DFT results

Task: estimate the vdW-DF result for InSc3AlN5 (Cm).
Answer: hole eff. mass (directional harmonic avg.) 0.689 m_0

Q: What does PBEsol give for rock-salt ScN (Fm-3m) (+0.8% biaxial strain in the (001) plane)?
A: The density of states within about 0.2 eV of the Fermi energy is 0.030 states/eV per atom, the energy difference ΔE with respect to the unstrained lattice is 1.935 meV atom⁻¹ and the mean in-plane stress σ$_{∥}$ (positive = tensile) is 3.645 GPa.

Q: What does PET-MAD-S 1.6+D3(BJ) (machine-learned potential) give for C7 Ge1 Si4 (P$\bar{6}$) (applied [11$\bar{2}$0]–[1$\bar{1}$00] shear of +0.75%)?
A: The energy difference ΔE with respect to the unstrained lattice is 0.457 meV atom⁻¹ and the tangential stress is 1.389 GPa.

Q: What does LAK give for Mg7Al (P-6m2)?
A: The density of states within about 0.2 eV of the Fermi energy is 0.381 states/eV per atom.

Q: What does PBEsol give for RuCo (R-3m) (remark: not the ground state)?
A: The mass per unit volume is 11.21 g/cm^3, the mean NN distance is 2.540 Å, the a-axis length is 2.579 Å, the unit cell dimension c is 12.35 Å and the average distance from the Ru site to its 12 nearest neighbors is 2.559 Å.

Task: estimate the PBEsol result for Ge1 O6 Si1 W1 (P2).
Answer: calculated E$_{g}$ 3.1 eV

Task: estimate the PET-OMAD-S (machine-learned potential) result for ordered W$_{0.5}$Mo$_{0.5}$O$_{3}$ (Imma) (uniaxial strain ε = +2.4% along [001]).
Answer: energy difference ΔE with respect to the unstrained lattice 2.341 meV atom⁻¹ and stress along the uniaxial loading direction (positive for tension) 1.993 GPa

Task: estimate the PBEsol result for Pb2SnTiO6 (Pmm2).
Answer: electron band mass 0.60 m_0

Task: estimate the GLLB-SC result for Mo1 Se2 Te2 W1 (P$\bar{6}$m2).
Answer: electron band mass 0.44 m_0

Q: What does PBE give for Cr2 Fe15 La2 (R$\bar{3}$m)?
A: The cell volume per atom is 14 Å3/atom.

Q: What does r²SCAN give for Pd (Fm-3m)?
A: The cell volume per atom is 15 Å3/atom.
In the lab, it shows a volume of 14.75 Å³/atom (diffraction).

Task: estimate the PW91 result for Mo1 N2 Ti1 (P3m1).
Answer: density of states within about 0.2 eV of the Fermi energy 0.537 states/eV per atom, spin polarization ratio near the Fermi energy -7.19 % and largest single-site spin moment (m$_{max}$) 0.209 μB

Q: What does PET-OMat-S (machine-learned potential) give for Al3 Co2 Nb1 Ti2 (Pmm2) (uniaxial strain ε = -3.6% along [100])?
A: The energy difference ΔE with respect to the unstrained lattice is 5.424 meV atom⁻¹ and the stress along the uniaxial loading direction (positive for tension) is -3.298 GPa.

Task: estimate the HSE06@PBE result for Y2SiWO8 (I-4) (+0.5% uniaxial strain along [001]).
Answer: calculated minimum direct band gap 4.876 eV

Task: estimate the r²SCAN result for Ag2 Cu1 Sn1 (P3m1) (at 5 GPa) (remark: doubtful).
Answer: density of states within about 0.2 eV of the Fermi energy 0.294 states/eV per atom

Q: What does PBE give for TiVSi4 (F222)?
A: The longest Ti bond length in the first coordination shell is 2.755 Å.

Task: estimate the PBE+D3(BJ) result for As3 Bi1 Se1 Te5 (Cm).
Answer: average distance from the As site to its first coordination shell 2.834 Å

Q: What does PET-OMat-S (machine-learned potential) give for Al2 Ga3 N6 Sc1 (Cm)?
A: The formation energy from the elements is -1.0 eV atom⁻¹.

Task: estimate the optB88-vdW result for Pb3 Y1 (Pm$\bar{3}$m).
Answer: Voigt-Reuss-Hill Poisson ratio ν$_{VRH}$ 0.408

Q: What does PET-MAD-S 1.6 (machine-learned potential) give for Ag1 Li2 (P6/mmm)?
A: The stiffness matrix element C44 is 9.91 GPa, the Voigt-Reuss-Hill Poisson ratio ν$_{VRH}$ is 0.302, the longitudinal wave velocity of the polycrystalline aggregate is 3.514 km s⁻¹, the S-wave velocity of the polycrystalline material is 1.870 km s⁻¹ and the elastic Debye temperature θ$_{D}$ is 247.3 K.

Task: estimate the PET-OMat-S (machine-learned potential) result for Hf3NbN4 (C2/m) (-2.4% biaxial strain in the (010) plane).
Answer: energy difference ΔE with respect to the unstrained lattice 20.53 meV atom⁻¹ and mean in-plane stress σ$_{∥}$ (positive = tensile) -12.31 GPa

Q: What does r²SCAN give for Ba2ZrPbO6 (P4/mmm)?
A: The formation energy from the elements is -2.8 eV atom⁻¹.

Q: What does MACE-MPA-0+D3(BJ) (machine-learned potential) give for Na1 Nb1 S3 (R3c)?
A: The cell volume per atom is 21 Å3/atom.

Task: estimate the PBE result for HgZn7Se4S4 (Pm).
Answer: cell volume per atom 23 Å3/atom

Task: estimate the PBEsol result for Ag8 O3 S1 (P$\bar{4}$2m).
Answer: mass per unit volume 6.894 g/cm^3, mean NN distance 2.062 Å, a-axis length 4.722 Å and average distance from the Ag site to its first coordination shell 2.042 Å

Q: What does PBE give for C5 Nb2 Si3 (R3m)?
A: The density of states within about 0.2 eV of the Fermi energy is 0.378 states/eV per atom.

Q: What does r²SCAN give for Ga1 O6 Sc3 (R3) (+1% (0001) biaxial strain)?
A: The cell volume per atom is 11 Å3/atom.

Task: estimate the MACE-MPA-0 (machine-learned potential) result for Mn5 Si6 V5 (P31m) (remark: not the ground state).
Answer: K$_{0}$ 157 GPa

Q: What does PBE give for nickeline (nickel arsenide) (P6$_{3}$/mmc) (-1% (10$\bar{1}$0) biaxial strain) (remark: without LO-TO splitting)?
A: The highest phonon wavenumber at q = 0 (without LO–TO splitting) is 297 1/cm.

Q: What does PBEsol give for Cd1 Mg1 O4 Zn2 (P3m1) (+1% (11$\bar{2}$0) biaxial strain)?
A: The strain perpendicular to the (11$\bar{2}$0) plane is -1.154 %.

Task: estimate the r²SCAN result for ordered Ge$_{0.5}$Si$_{0.5}$O$_{2}$ (Cmmm).
Answer: cell volume per atom 9 Å3/atom

Q: What does r²SCAN give for Ir1 O6 Sr2 V1 (I4/m) (+3% (110) biaxial strain)?
A: The mean in-plane stress σ$_{∥}$ (positive = tensile) is 9.305 GPa.